Calculated properties

Within HSE03, Rn [Fm-3m, no. 225] is found to have a calculated band gap of 5.84 eV.
Ta5Cr2 [R-3m, no. 166] (-1.5% biaxial strain in the (0001) plane) was studied in PET-OMAD-S (machine-learned potential), where its energy relative to the unstrained cell equals 5.311 meV/atom and its mean in-plane stress, positive in tension equals -3.539 GPa.
Experiment gives NbCr2 (Fd-3m) a volume of 14.13 Å³/atom (diffraction). C15 NbCr2 [Fd-3m] was studied in SevenNet-0 (machine-learned potential), where its volume equals 14.1 Å³/atom.
YAgAl [P-62m, no. 189] was studied in HSE06 hybrid DFT, where its bulk modulus equals 80 GPa.
Zr3Pt3Ge2Si [P-62m] was studied in MACE-MPA-0 (machine-learned potential), where its volume equals 17.2 Å³/atom.
Gd3AlO [P-4m2, no. 115] (at 3 GPa) was studied in r2SCAN+SOC, where its density of states within about 0.4 eV of the Fermi level equals 0.493 states/eV per atom, its largest spin moment on one atom equals 6.905 μB and its largest orbital moment on one atom, in size equals 0.014 μB.
Pd6CdSb [P4/mmm, no. 123] (on the lattice of Pd6InSb) was studied in r2SCAN meta-GGA, where its density of states within about 0.2 eV of the Fermi level equals 0.634 states/eV per atom.
Within r2SCAN meta-GGA, Hf4VC2N3 [I4mm] is found to have an energy of formation of -1.51 eV/atom.
Within HSE06 hybrid DFT, TaWC2 [Imm2] (on the lattice of TaWN2) is found to have a density of states within about 0.2 eV of the Fermi level of 0.504 states/eV per atom.
Within HISS+SOC, MoPtAl [Cmmm] (remark: doubtful: it relaxed to a cell whose proportions differ from the given one's by over 8%) is found to have a calculated band gap of 0.00 eV.
CaInBr3 [Pnma, no. 62] was studied in MACE-MPA-0 (machine-learned potential), where its bulk modulus equals 9 GPa.
Measurements on NbRh (P4/mmm) find a band gap of 0 eV (L1_0, a metal, no gap). NbRh [P4/mmm] was studied in HSE06 hybrid DFT, where its calculated band gap equals 0.00 eV.
When AgCN (R3m) is measured, a = 5.905 Å (powder, 10 K, neutron diffraction) and the density is 3950 kg/m³ (298 K). AgCN [R3m, no. 160] was studied in r2SCAN+D3(BJ), where its lattice constant a equals 5.785 Å, its lattice constant c equals 5.238 Å, its density equals 4.394 g/cm³ and its mean distance to the nearest neighbour equals 1.448 Å.
Hf2FeMg [P4/mmm, no. 123] was studied in PET-OMat-S (machine-learned potential), where its elastic constant C11 equals 160.8 GPa, its elastic constant C12 equals 36.11 GPa, its elastic constant C13 equals 59.59 GPa, its elastic constant C33 equals 91.47 GPa and its elastic constant C44 equals 33.52 GPa.
Within SOGGA11, K4F3Br [Pmmm, no. 47] is found to have a volume of 31.3 Å³/atom.
Mg3N2 [P-3m1, no. 164] (-1.5% biaxial strain in the (11-20) plane) was studied in mBJ, where its mean electron mass equals 0.27 m_e.
Within BEEF-vdW, CO [Pnma, no. 62] (at 2 GPa) is found to have a volume of 18.1 Å³/atom.
In experiments on CaMn2P2 (P-3m1), the ordered moment is 4.2 μB (for Mn, give or take 0.5, at a low temperature, by neutron diffraction, on a single crystal). CaMn2P2 [I4/mmm, no. 139] was studied in DFT-LDA, where its density of states within about 0.2 eV of the Fermi level equals 0.785 states/eV per atom, its spin polarisation near the Fermi level equals -27.46 % and its largest spin moment on one atom equals 0.884 μB.
Ga3N2As [R32, no. 155] was studied in rVV10, where its mean electron mass equals 0.18 m_e.
Ag2P2O7 [C2/m, no. 12] was studied in MACE-MPA-0 (machine-learned potential), where its volume equals 13.8 Å³/atom.
SrZrSbPO8 [Cm] (on the lattice of SrZrSbAsO8) was studied in WC (remark: doubtful), where its hole mass (harmonic mean over directions) equals 4.308 m_e.
Within PET-MAD-S 1.6+D3(BJ) (machine-learned potential), MgHg3Se3Te [P3m1] is found to have an energy of formation of -0.52 eV/atom.
Within SCAN+rVV10, FeBi2O6 [Pnnm, no. 58] is found to have a calculated band gap of 0.00 eV.
ZrNbC [P-3m1, no. 164] (at 10 GPa) was studied in MN12-SX, where its calculated band gap equals 0.00 eV.